Simulation summary

Crystal  Space group  Method  Volume per atom [Å3/atom]  observed
HfAu6Zn  C2/m  r2SCAN  17.4  -
RbV₂AsO₈  P3̄  r2SCAN  14.9  -
CsSrBr₂Cl  P4/mbm  r2SCAN+rVV10  38.8  -
Rb₃Mn₂PaO₈  C2  r2SCAN+U  17.6  -
C₁₇H₁₂BrNO  P1̄  r2SCAN+rVV10  10.0  -
La₃GaSi₃  Imm2  r2SCAN  24.5  -
Zr₄CuGe  P4/mcc  r2SCAN  19.7  -
Fe₄Pd₅Pt₂  C2/m  r2SCAN  14.2  -
RbAuTe  P6₃/mmc  r2SCAN+rVV10  32.8  volume = 32.81 Å³/atom (diffraction)
La₄Ru₂Sn  Cc  r2SCAN  28.4  -
TmCoC  P4₂/mmc  r2SCAN  14.6  -
VOF₂  P1  r2SCAN+U  12.4  -
LaPd₂Au₁₀  Fmmm  r2SCAN  18.9  -
Pb₂P₂Se₆  P2₁/c  r2SCAN+rVV10  26.0  -
Cs₃Br₂Cl  Immm  r2SCAN+rVV10  45.2  -
KAgTe  P6₃/mmc  r2SCAN+rVV10  30.7  -